First-principles data

[DFT-PBE] Na2LiTlTe3 (P4/mmm): calculated electronic band gap = 0.00 eV
[DFT-PBE] GeSb2SeTe3 (R3m), two-dimensional crystal, 1-layer: calculated electronic band gap = 0.27 eV
[DFT-PBEsol] Ti2SO (Imm2), (0 1 0) face, 6.1-Å-thick slab: calculated electronic band gap = 0.00 eV
[WC] LaTaN2O (Fmmm), (1 1 0) face, 11.2-Å-thick slab: calculated electronic band gap = 1.15 eV [experiment: bulk LaTaN2O (C2/m): band gap 1.99 eV (powder, diffuse reflectance)]
[LDA (VWN)] Ge2Si (I4/mmm), two-dimensional crystal, 3L: calculated electronic band gap = 0.00 eV
[DFT-PBEsol] GaSe (P63/mmc), (10-10) surface, 13.1 Å film: calculated electronic band gap = 0.00 eV [experiment: bulk GaSe (hexagonal layered): band gap 2.03 eV (direct)]
[vdW-DF2] OsGa3 intermetallic (P42/mnm), (0 0 1) face, 16.9-Å-thick slab: calculated electronic band gap = 0.00 eV
[DFT-PBEsol] Fe6Sn3Si2Ge (P-6m2): calculated electronic band gap = 0.00 eV
[HSE06@PBE] bismuth yttrium oxide (BiYO3) (P3m1): calculated electronic band gap = 3.54 eV [experiment: BiYO3 (defective fluorite-type cubic, Fm-3m): smallest direct gap 3.6 eV (film, spectroscopic ellipsometry and optical transmission)]
[HSE06@PBE] Al5PAs4 (Cm), (0 1 0) face, 4.0-Å-thick slab: calculated electronic band gap = 2.68 eV
[DFT (r2SCAN)] dhcp Co (P63/mmc): calculated electronic band gap = 0.00 eV [experiment: Co (A1, Fm-3m): band gap 0 eV (metallic, no gap)]
[HSE06@PBE] HfO2, (001) film, about 8 Å thick: calculated electronic band gap = 4.76 eV